We ran DFT (LDA) on a nanosheet of copper(II) selenide and found that its calculated electronic band gap is 0.00 eV.

When O2-LCO (P6_3mc, no. 186) is calculated with DFT-PBEsol (remark: doubtful), the calculated electronic band gap is 0.98 eV.

We ran hybrid DFT (HSE06) on Ga4Tl4Se6TeS (Amm2, no. 38) and found that its calculated electronic band gap is 1.14 eV.

When Al6NbTi (C2/m, no. 12) (+1% biaxial strain in the (100) plane) is calculated with DFT (LDA), the calculated electronic band gap is 0.00 eV.

We ran PBE+D3(BJ) on AuTe2Cl (Cmcm) (-0.5% uniaxial strain along [100]) and found that its calculated electronic band gap is 0.00 eV.

We ran DFT-PBE on Nb2TiHf2N5 (Immm, no. 71) (+1.5% biaxial strain in the (010) plane) and found that its calculated electronic band gap is 0.00 eV.

We ran vdW-DF-cx on westerveldite (iron arsenide) and found that its calculated electronic band gap is 0.00 eV. Measurements on FeAs (Pnma) find a band gap of 0 eV (metallic, no gap).

When Zn2SeTe (R3m, no. 160) (+1.5% biaxial strain in the (0001) plane) is calculated with DFT-PBEsol, the calculated electronic band gap is 0.52 eV. As measured, unstrained ZnSe0.5Te0.5 (alloy, F-43m) has a band gap of 2.12 eV.

We ran GW (G₀W₀@LDA) on STO (R3m, no. 160) and found that its calculated electronic band gap is 3.53 eV. In experiments on SrTiO3 (Pm-3m), the band gap is 3.2 eV (298 K).

When ZnMgO2 (P3m1, no. 156) (+2% biaxial strain in the (0001) plane, other dimensions held) is calculated with PBE0@PBE, the calculated electronic band gap is 4.00 eV. Experiment gives ZnMgO2 (alloy, P63mc) a band gap of 4.5 eV (film).

When Al2CS (P3m1, no. 156) (-2.4% biaxial strain in the (11-20) plane, other dimensions held) is calculated with hybrid DFT (HSE06), the calculated electronic band gap is 2.38 eV.

We ran PBE0 on SnSi3 (P-4m2) (+3% biaxial strain in the (001) plane) and found that its calculated electronic band gap is 1.54 eV.

We ran vdW-DF-C09 on W2SSe3 (P3m1, no. 156) (-0.5% uniaxial strain along [1-100]) and found that its calculated electronic band gap is 0.81 eV.

We ran HSE06@PBE on Zn3CdSe2Te2 (Pm, no. 6) (at 1.5 GPa) and found that its calculated electronic band gap is 1.47 eV.

We ran PBE+D3(BJ) on TiW2NbS8 (P3m1) (+1% biaxial strain in the (0001) plane) and found that its calculated electronic band gap is 0.00 eV.

We ran HSE06@PBE on sodium thioarsenate (I-43m, no. 217) and found that its calculated electronic band gap is 2.70 eV.